Calculated properties

Ge(TeO3)2 (P21/c, no. 14), temperature: 300 by Boltzmann equation in the hybrid HSE06 → average lattice thermal conductivity at 300 K from the Boltzmann transport equation (HSE06) 6.98 W/(m K), κ_L along the lowest-κ direction at 300 K (HSE06, BTE) 4.31 W/(m K), κ_ph anisotropy ratio (max/min, 300 K, HSE06-BTE) 2.49, average fractional linewidth Γ/ω at T = 300 K from the HSE06 phonon BTE 1.37 %, off-diagonal fraction κ_OD/κ_L at 300 K from phonon Boltzmann transport at the HSE06 level 3.05 %
chalcopyrite CdSiP2, temperature: 300 by Boltzmann equation in the hybrid HSE06 → average lattice thermal conductivity at 300 K from the Boltzmann transport equation (HSE06) 13.77 W/(m K), κ_L along the lowest-κ direction at 300 K (HSE06, BTE) 12.78 W/(m K), κ_ph anisotropy ratio (max/min, 300 K, HSE06-BTE) 1.12, average fractional linewidth Γ/ω at T = 300 K from the HSE06 phonon BTE 0.79 %, off-diagonal fraction κ_OD/κ_L at 300 K from phonon Boltzmann transport at the HSE06 level 0.68 %; vs measured: thermal conductivity = 13.6 W/(m K) (chalcopyrite, single crystal)
PbHg2O4 (C2/m, no. 12), temperature: 300 by Boltzmann equation in the hybrid HSE06 → average lattice thermal conductivity at 300 K from the Boltzmann transport equation (HSE06) 5.51 W/(m K), κ_L along the lowest-κ direction at 300 K (HSE06, BTE) 3.01 W/(m K), κ_ph anisotropy ratio (max/min, 300 K, HSE06-BTE) 2.86, average fractional linewidth Γ/ω at T = 300 K from the HSE06 phonon BTE 2.40 %, off-diagonal fraction κ_OD/κ_L at 300 K from phonon Boltzmann transport at the HSE06 level 2.59 %
MgAl2SiN4 (I-42m), temperature: 300 by Boltzmann equation in the hybrid HSE06 → average lattice thermal conductivity at 300 K from the Boltzmann transport equation (HSE06) 121.50 W/(m K), κ_L along the lowest-κ direction at 300 K (HSE06, BTE) 116.19 W/(m K), κ_ph anisotropy ratio (max/min, 300 K, HSE06-BTE) 1.07, average fractional linewidth Γ/ω at T = 300 K from the HSE06 phonon BTE 0.23 %, off-diagonal fraction κ_OD/κ_L at 300 K from phonon Boltzmann transport at the HSE06 level 0.15 %
CuHg2InSe4 (I-42m, no. 121), temperature: 300 by Boltzmann equation in the hybrid HSE06 (remark: k-mesh untested) → average lattice thermal conductivity at 300 K from the Boltzmann transport equation (HSE06) 1.47 W/(m K), κ_L along the lowest-κ direction at 300 K (HSE06, BTE) 1.17 W/(m K), κ_ph anisotropy ratio (max/min, 300 K, HSE06-BTE) 1.39
orthorhombic SiS2, temperature: 300 by Boltzmann equation in the hybrid HSE06+D3 → average lattice thermal conductivity at 300 K from the Boltzmann transport equation (HSE06) 13.65 W/(m K), κ_L along the lowest-κ direction at 300 K (HSE06, BTE) 1.45 W/(m K), κ_ph anisotropy ratio (max/min, 300 K, HSE06-BTE) 26.10, average fractional linewidth Γ/ω at T = 300 K from the HSE06 phonon BTE 1.74 %, off-diagonal fraction κ_OD/κ_L at 300 K from phonon Boltzmann transport at the HSE06 level 1.41 %
Bi2FeGaO6 (P1, no. 1), temperature: 300 by Boltzmann equation in the hybrid HSE06 (remark: without scattering by spins) → average lattice thermal conductivity at 300 K from the Boltzmann transport equation (HSE06) 2.51 W/(m K), κ_L along the lowest-κ direction at 300 K (HSE06, BTE) 1.53 W/(m K), κ_ph anisotropy ratio (max/min, 300 K, HSE06-BTE) 2.27
chalcopyrite AgGaSe2, temperature: 300 by Boltzmann equation in the hybrid HSE06 → average lattice thermal conductivity at 300 K from the Boltzmann transport equation (HSE06) 1.21 W/(m K), κ_L along the lowest-κ direction at 300 K (HSE06, BTE) 1.17 W/(m K), κ_ph anisotropy ratio (max/min, 300 K, HSE06-BTE) 1.06, average fractional linewidth Γ/ω at T = 300 K from the HSE06 phonon BTE 4.00 %, off-diagonal fraction κ_OD/κ_L at 300 K from phonon Boltzmann transport at the HSE06 level 9.00 %; vs measured: thermal conductivity = 0.011 W/(cm K), or 1.1 W/(m K) (chalcopyrite, single crystal)
AgCu2SbS4 (I-42m, no. 121), temperature: 300 by Boltzmann equation in the hybrid HSE06 → average lattice thermal conductivity at 300 K from the Boltzmann transport equation (HSE06) 1.78 W/(m K), κ_L along the lowest-κ direction at 300 K (HSE06, BTE) 1.69 W/(m K), κ_ph anisotropy ratio (max/min, 300 K, HSE06-BTE) 1.07, average fractional linewidth Γ/ω at T = 300 K from the HSE06 phonon BTE 4.06 %, off-diagonal fraction κ_OD/κ_L at 300 K from phonon Boltzmann transport at the HSE06 level 6.77 %
CaBi2O6 (P-31m), temperature: 300 by Boltzmann equation in the hybrid HSE06 → average lattice thermal conductivity at 300 K from the Boltzmann transport equation (HSE06) 6.50 W/(m K), κ_L along the lowest-κ direction at 300 K (HSE06, BTE) 3.41 W/(m K), κ_ph anisotropy ratio (max/min, 300 K, HSE06-BTE) 2.36, average fractional linewidth Γ/ω at T = 300 K from the HSE06 phonon BTE 1.46 %, off-diagonal fraction κ_OD/κ_L at 300 K from phonon Boltzmann transport at the HSE06 level 2.88 %
Ga2GeTe (I-42d, no. 122), temperature: 300 by Boltzmann equation in the hybrid HSE06 → average lattice thermal conductivity at 300 K from the Boltzmann transport equation (HSE06) 9.43 W/(m K), κ_L along the lowest-κ direction at 300 K (HSE06, BTE) 8.80 W/(m K), κ_ph anisotropy ratio (max/min, 300 K, HSE06-BTE) 1.11, average fractional linewidth Γ/ω at T = 300 K from the HSE06 phonon BTE 0.95 %, off-diagonal fraction κ_OD/κ_L at 300 K from phonon Boltzmann transport at the HSE06 level 1.47 %
CuMnO2 (C2/m), temperature: 300 by Boltzmann equation in the hybrid HSE06 (remark: without scattering by spins) → average lattice thermal conductivity at 300 K from the Boltzmann transport equation (HSE06) 24.52 W/(m K), κ_L along the lowest-κ direction at 300 K (HSE06, BTE) 9.59 W/(m K), κ_ph anisotropy ratio (max/min, 300 K, HSE06-BTE) 3.39
Sc2MoO6 (P42/mnm), temperature: 300 by Boltzmann equation in the hybrid HSE06 → average lattice thermal conductivity at 300 K from the Boltzmann transport equation (HSE06) 5.07 W/(m K), κ_L along the lowest-κ direction at 300 K (HSE06, BTE) 5.05 W/(m K), κ_ph anisotropy ratio (max/min, 300 K, HSE06-BTE) 1.01, average fractional linewidth Γ/ω at T = 300 K from the HSE06 phonon BTE 5.50 %, off-diagonal fraction κ_OD/κ_L at 300 K from phonon Boltzmann transport at the HSE06 level 17.52 %
Ga4GeAs2Te (I-42m, no. 121), temperature: 300 by Boltzmann equation in the hybrid HSE06 → average lattice thermal conductivity at 300 K from the Boltzmann transport equation (HSE06) 16.15 W/(m K), κ_L along the lowest-κ direction at 300 K (HSE06, BTE) 14.88 W/(m K), κ_ph anisotropy ratio (max/min, 300 K, HSE06-BTE) 1.13, average fractional linewidth Γ/ω at T = 300 K from the HSE06 phonon BTE 0.67 %, off-diagonal fraction κ_OD/κ_L at 300 K from phonon Boltzmann transport at the HSE06 level 0.71 %
CaV2O6 (C2/m, no. 12), temperature: 300 by Boltzmann equation in the hybrid HSE06 (remark: relaxed again to an a axis 10% longer than its try's) → average lattice thermal conductivity at 300 K from the Boltzmann transport equation (HSE06) 3.57 W/(m K), κ_L along the lowest-κ direction at 300 K (HSE06, BTE) 1.77 W/(m K), κ_ph anisotropy ratio (max/min, 300 K, HSE06-BTE) 3.33, average fractional linewidth Γ/ω at T = 300 K from the HSE06 phonon BTE 3.79 %, off-diagonal fraction κ_OD/κ_L at 300 K from phonon Boltzmann transport at the HSE06 level 11.73 %
K2S3 (Cmc21), temperature: 300 by Boltzmann equation in the hybrid HSE06 → average lattice thermal conductivity at 300 K from the Boltzmann transport equation (HSE06) 0.67 W/(m K), κ_L along the lowest-κ direction at 300 K (HSE06, BTE) 0.59 W/(m K), κ_ph anisotropy ratio (max/min, 300 K, HSE06-BTE) 1.24, average fractional linewidth Γ/ω at T = 300 K from the HSE06 phonon BTE 6.68 %, off-diagonal fraction κ_OD/κ_L at 300 K from phonon Boltzmann transport at the HSE06 level 27.84 %
ZrSeS (P3m1, no. 156), temperature: 300 by Boltzmann equation in the hybrid HSE06+D3 → average lattice thermal conductivity at 300 K from the Boltzmann transport equation (HSE06) 10.61 W/(m K), κ_L along the lowest-κ direction at 300 K (HSE06, BTE) 4.30 W/(m K), κ_ph anisotropy ratio (max/min, 300 K, HSE06-BTE) 3.20, average fractional linewidth Γ/ω at T = 300 K from the HSE06 phonon BTE 1.86 %, off-diagonal fraction κ_OD/κ_L at 300 K from phonon Boltzmann transport at the HSE06 level 0.70 %
Bi6NpO12 (R-3, no. 148), temperature: 300 by Boltzmann equation in the hybrid HSE06+D3 (remark: without scattering by spins) → average lattice thermal conductivity at 300 K from the Boltzmann transport equation (HSE06) 2.25 W/(m K), κ_L along the lowest-κ direction at 300 K (HSE06, BTE) 1.98 W/(m K), κ_ph anisotropy ratio (max/min, 300 K, HSE06-BTE) 1.41
Mg4Te3Se (P-4m2, no. 115), temperature: 300 by Boltzmann equation in the hybrid HSE06 → average lattice thermal conductivity at 300 K from the Boltzmann transport equation (HSE06) 11.30 W/(m K), κ_L along the lowest-κ direction at 300 K (HSE06, BTE) 9.97 W/(m K), κ_ph anisotropy ratio (max/min, 300 K, HSE06-BTE) 1.20, average fractional linewidth Γ/ω at T = 300 K from the HSE06 phonon BTE 0.78 %, off-diagonal fraction κ_OD/κ_L at 300 K from phonon Boltzmann transport at the HSE06 level 0.58 %
V4O7 (P-1, no. 2), temperature: 300 by Boltzmann equation in the hybrid HSE06 (remark: without scattering by spins) → average lattice thermal conductivity at 300 K from the Boltzmann transport equation (HSE06) 12.06 W/(m K), κ_L along the lowest-κ direction at 300 K (HSE06, BTE) 10.34 W/(m K), κ_ph anisotropy ratio (max/min, 300 K, HSE06-BTE) 1.34
Na4IrO4 (I4/m), temperature: 300 by Boltzmann equation in the hybrid HSE06 (remark: without scattering by spins) → average lattice thermal conductivity at 300 K from the Boltzmann transport equation (HSE06) 4.07 W/(m K), κ_L along the lowest-κ direction at 300 K (HSE06, BTE) 3.71 W/(m K), κ_ph anisotropy ratio (max/min, 300 K, HSE06-BTE) 1.15
CuSbS2 (Pnma, no. 62), temperature: 300 by Boltzmann equation in the hybrid HSE06+D3 → average lattice thermal conductivity at 300 K from the Boltzmann transport equation (HSE06) 4.29 W/(m K), κ_L along the lowest-κ direction at 300 K (HSE06, BTE) 2.62 W/(m K), κ_ph anisotropy ratio (max/min, 300 K, HSE06-BTE) 2.32, average fractional linewidth Γ/ω at T = 300 K from the HSE06 phonon BTE 3.40 %, off-diagonal fraction κ_OD/κ_L at 300 K from phonon Boltzmann transport at the HSE06 level 4.00 %; vs measured: thermal conductivity = 1.5 W/(m K) (300 K)
PbZrO4 (P2/c, no. 13), temperature: 300 by Boltzmann equation in the hybrid HSE06 → average lattice thermal conductivity at 300 K from the Boltzmann transport equation (HSE06) 9.78 W/(m K), κ_L along the lowest-κ direction at 300 K (HSE06, BTE) 7.56 W/(m K), κ_ph anisotropy ratio (max/min, 300 K, HSE06-BTE) 1.53, average fractional linewidth Γ/ω at T = 300 K from the HSE06 phonon BTE 1.72 %, off-diagonal fraction κ_OD/κ_L at 300 K from phonon Boltzmann transport at the HSE06 level 3.86 %
Sr2FeUO6 (P21/c, no. 14), temperature: 300 by Boltzmann equation in the hybrid HSE06 (remark: without scattering by spins, k-mesh untested) → average lattice thermal conductivity at 300 K from the Boltzmann transport equation (HSE06) 3.15 W/(m K), κ_L along the lowest-κ direction at 300 K (HSE06, BTE) 3.00 W/(m K), κ_ph anisotropy ratio (max/min, 300 K, HSE06-BTE) 1.11
LiNbO3-type ZnSnO3 (R3c, no. 161), temperature: 300 by Boltzmann equation in the hybrid HSE06 → average lattice thermal conductivity at 300 K from the Boltzmann transport equation (HSE06) 7.69 W/(m K), κ_L along the lowest-κ direction at 300 K (HSE06, BTE) 7.37 W/(m K), κ_ph anisotropy ratio (max/min, 300 K, HSE06-BTE) 1.13, average fractional linewidth Γ/ω at T = 300 K from the HSE06 phonon BTE 2.43 %, off-diagonal fraction κ_OD/κ_L at 300 K from phonon Boltzmann transport at the HSE06 level 5.52 %
CuCrTeO6 (P42nm, no. 102), temperature: 300 by Boltzmann equation in the hybrid HSE06 (remark: without scattering by spins) → average lattice thermal conductivity at 300 K from the Boltzmann transport equation (HSE06) 29.16 W/(m K), κ_L along the lowest-κ direction at 300 K (HSE06, BTE) 26.82 W/(m K), κ_ph anisotropy ratio (max/min, 300 K, HSE06-BTE) 1.26
AgGaTe2 (I-42d), temperature: 300 by Boltzmann equation in the hybrid HSE06 → average lattice thermal conductivity at 300 K from the Boltzmann transport equation (HSE06) 2.09 W/(m K), κ_L along the lowest-κ direction at 300 K (HSE06, BTE) 2.09 W/(m K), κ_ph anisotropy ratio (max/min, 300 K, HSE06-BTE) 1.00, average fractional linewidth Γ/ω at T = 300 K from the HSE06 phonon BTE 2.59 %; vs measured: thermal conductivity = 1.94 W/(m K) (polycrystal, 295 K, laser flash)
Sc2GeTe4 (C2/m, no. 12), temperature: 300 by Boltzmann equation in the hybrid HSE06 → average lattice thermal conductivity at 300 K from the Boltzmann transport equation (HSE06) 1.07 W/(m K), smallest principal value of the lattice thermal conductivity tensor at 300 K (HSE06) 0.77 W/(m K), lattice thermal conductivity anisotropy κ_max/κ_min at 300 K (HSE06) 1.88, mean relative phonon linewidth at 300 K (HSE06) 6.2 %, off-diagonal fraction κ_OD/κ_L at 300 K from phonon Boltzmann transport at the HSE06 level 18.77 %
BaNb2O6 (Pbam, no. 55), temperature: 300 by Boltzmann equation in the hybrid HSE06 → average lattice thermal conductivity at 300 K from the Boltzmann transport equation (HSE06) 3.26 W/(m K), κ_L along the lowest-κ direction at 300 K (HSE06, BTE) 1.56 W/(m K), κ_ph anisotropy ratio (max/min, 300 K, HSE06-BTE) 4.04, average fractional linewidth Γ/ω at T = 300 K from the HSE06 phonon BTE 4.58 %, off-diagonal fraction κ_OD/κ_L at 300 K from phonon Boltzmann transport at the HSE06 level 20.50 %
ZnSb4O9 (P2/c), temperature: 300 by Boltzmann equation in the hybrid HSE06 → average lattice thermal conductivity at 300 K from the Boltzmann transport equation (HSE06) 3.46 W/(m K), κ_L along the lowest-κ direction at 300 K (HSE06, BTE) 2.69 W/(m K), κ_ph anisotropy ratio (max/min, 300 K, HSE06-BTE) 1.65, average fractional linewidth Γ/ω at T = 300 K from the HSE06 phonon BTE 2.61 %, off-diagonal fraction κ_OD/κ_L at 300 K from phonon Boltzmann transport at the HSE06 level 12.95 %
OsSn (P213), temperature: 300 by Boltzmann equation in the hybrid HSE06 → average lattice thermal conductivity at 300 K from the Boltzmann transport equation (HSE06) 5.70 W/(m K), κ_L along the lowest-κ direction at 300 K (HSE06, BTE) 5.70 W/(m K), κ_ph anisotropy ratio (max/min, 300 K, HSE06-BTE) 1.00, average fractional linewidth Γ/ω at T = 300 K from the HSE06 phonon BTE 0.88 %, off-diagonal fraction κ_OD/κ_L at 300 K from phonon Boltzmann transport at the HSE06 level 1.83 %
Ca2Ni3O8 (C2/m, no. 12), temperature: 300 by Boltzmann equation in the hybrid HSE06 → average lattice thermal conductivity at 300 K from the Boltzmann transport equation (HSE06) 20.94 W/(m K), κ_L along the lowest-κ direction at 300 K (HSE06, BTE) 14.78 W/(m K), κ_ph anisotropy ratio (max/min, 300 K, HSE06-BTE) 1.73, average fractional linewidth Γ/ω at T = 300 K from the HSE06 phonon BTE 0.63 %, off-diagonal fraction κ_OD/κ_L at 300 K from phonon Boltzmann transport at the HSE06 level 1.13 %